First-principles data

Q: What does DFT-PBEsol give for Ge2ZrSnO6 in Amm2?
A: The heat of formation is -1.8 eV atom⁻¹.

Task: estimate the DFT-PBEsol result for In3Cu5O4 in Cm, No. 8 (remark: doubtful).
Answer: DOS near EF (about ±0.4 eV) 0.200 states/eV per atom

Q: What does GFN1-xTB (tight binding) give for CoNiSi4 in P4/mmm, No. 123 (biaxial ε∥ = +0.5%, (001) plane)?
A: The mean atomic volume is 14 Å3/atom.

Q: What does MACE-MPA-0 (machine-learned potential) give for LaY2ScO6 in R3 (-1% uniaxial strain along [11-20])?
A: The mean atomic volume is 15 Å3/atom.

Task: estimate the DFT-PBE result for In3GaAl2P6 in P3m1 (remark: doubtful: it includes the strain energy of another functional's geometry).
Answer: heat of formation -0.4 eV atom⁻¹

Task: estimate the EAM (force field) result for Fe3Co2Ni in P4/mmm, No. 123.
Answer: lowest zone-center optical phonon frequency (negative if imaginary) 141.5 cm^-1

Q: What does PET-OMat-S (machine-learned potential) give for Ag3Au3Sn2 in R-3m?
A: The elastic stiffness c11 is 92.97 GPa, the elastic stiffness c12 is 73.56 GPa, the elastic stiffness c13 is 57.94 GPa, the elastic stiffness c33 is 104.3 GPa and the elastic stiffness c44 is 3.19 GPa.

Q: What does GFN1-xTB (tight binding) give for ordered W0.25Mo0.75Se2 in Pmm2, No. 25 (biaxial ε∥ = -3.6%, (010) plane) (remark: doubtful: it relaxed to a cell whose proportions differ from the given one's by over 8%)?
A: The mean atomic volume is 19 Å3/atom.

Task: estimate the PET-OMAD-S (machine-learned potential) result for SnSb in P4/mmm, No. 123 (uniaxial strain ∥ [110]: +1.5%).
Answer: mean atomic volume 28 Å3/atom
In the lab, unstrained SnSb (Fm-3m) shows a volume of 28.79 Å³/atom (diffraction).

Task: estimate the PBE+D3 result for ordered SnSSe0.5Te0.5 in P3m1, No. 156.
Answer: elastic stiffness c33 25.08 GPa and elastic stiffness c44 8.81 GPa

Q: What does PBE+U give for Sr3ScMnO6 in C2/c?
A: The largest on-site spin moment is 3.800 μB.

Task: estimate the SevenNet-0+D3(BJ) (machine-learned potential) result for Cu2Nb4O11 in C2/m, No. 12.
Answer: lowest zone-center optical phonon frequency (negative if imaginary) 35.22 cm^-1

Q: What does revTPSS give for Zr3Sn3N8 in R3, No. 146 (remark: doubtful)?
A: The hole conductivity effective mass (directional harmonic mean) is 3.064 m0.

Task: estimate the DFT-PBE result for CrMoCN in R3m, No. 160.
Answer: DOS near EF (about ±0.2 eV) 0.392 states/eV per atom, mean Fermi velocity ⟨vF⟩ 3.457 10⁵ m/s and spin polarisation near the Fermi level -13.19 %

Q: What does PET-OMAD-S (machine-learned potential) give for CoNiAl2 in P4/mmm, No. 123?
A: The lowest zone-center optical phonon frequency (negative if imaginary) is 180.9 cm^-1.

Task: estimate the SevenNet-l3i5+D3(BJ) (machine-learned potential) result for InGa4PAs4 in Cm.
Answer: heat of formation -0.3 eV atom⁻¹

Q: What does DFT-PBEsol give for ZrSiGe2 in R3m (remark: doubtful)?
A: The DOS near EF (about ±0.2 eV) is 0.306 states/eV per atom.

Task: estimate the AM05 result for B2 MnZn in Pm-3m.
Answer: mean atomic volume 13 Å3/atom
In experiments on MnZn (Pm-3m), the volume is 14.47 Å³/atom (diffraction).

Task: estimate the DFT-PBE result for ordered In0.5Al1.5O3 in Cm, No. 8 (biaxial ε∥ = -0.5%, (001) plane).
Answer: mean atomic volume 11 Å3/atom

Q: What does DFT-PBEsol give for PdPtGeSi in Pm, No. 6 (biaxial ε∥ = +0.5%, (001) plane)?
A: The mean atomic volume is 15 Å3/atom.

Task: estimate the PET-MAD-S 1.6 (machine-learned potential) result for a sheet of WMoSe4 (+1% biaxial strain in its plane).
Answer: elastic strain energy 2.748 meV per atom and average in-plane stress (tensile positive) 1.339 N/m

Task: estimate the DFT-PBEsol result for W2MoO9 in Cmmm, No. 65 (+3% (010) biaxial strain, out-of-plane dimension fixed).
Answer: mean nearest-neighbour (NN) spacing 1.927 Å, minimum first-shell distance around W 1.909 Å and longest W–neighbour distance in the first coordination sphere 1.955 Å

Q: What does DFT-PBE give for an atomically thin sheet of SnIn2Te4 (at the lattice parameters of SnSc2Te4) (remark: without LO-TO splitting)?
A: The top zone-centre optical mode is 157 cm^-1.

Q: What does DFT-PBEsol give for CsCNS in Pnma, No. 62 (biaxial ε∥ = -1%, (001) plane)?
A: The mean atomic volume is 25 Å3/atom.
Measurements on unstrained CsCNS (Pnma) find a volume of 26.31 Å³/atom (diffraction).